Simulation summary

When beta-Sn (+4.5% biaxial strain in (001), no Poisson relaxation) is calculated with LDA, the average DOS within approximately ±0.2 eV of the Fermi level is 0.536 states/eV per atom and the mean magnitude of the group velocity on the Fermi surface is 12.09 10⁵ m/s.

We ran LDA on TaZrC2 [P-6m2] and found that its formation energy per atom is -0.22 eV per atom.

We ran GFN1-xTB (tight binding) on zincblende GaP [F$\bar{4}$3m] and found that its volume is 22.6 A^3/atom. As measured, it has a volume of 20.24 Å³/atom (diffraction).

When antifluorite Mg$_{2}$Si is calculated with GW (G₀W₀@PBE), the calculated E$_{g}$ is 0.54 eV. Measurements on it find a band gap of 0.77 eV (cubic).